Calculated properties

We ran PBEsol on MnRhCoAl [F-43m] and found that its volume is 12.3 A^3/atom.

When Pt2Mo-type Ni₂V [Immm] (+2.4% (001) biaxial strain) is calculated with PET-OMAD-S (machine-learned potential), the volume is 11.3 A^3/atom. In the lab, unstrained Ni2V (Immm) shows a volume of 11.57 Å³/atom (diffraction).

When Pd₆Ca₂B [Fm-3m] is calculated with PBEsol, the volume is 15.5 A^3/atom.

We ran PET-OMat-S (machine-learned potential) on Zn₃MgS₄ [P3m1] and found that its volume is 20.9 A^3/atom.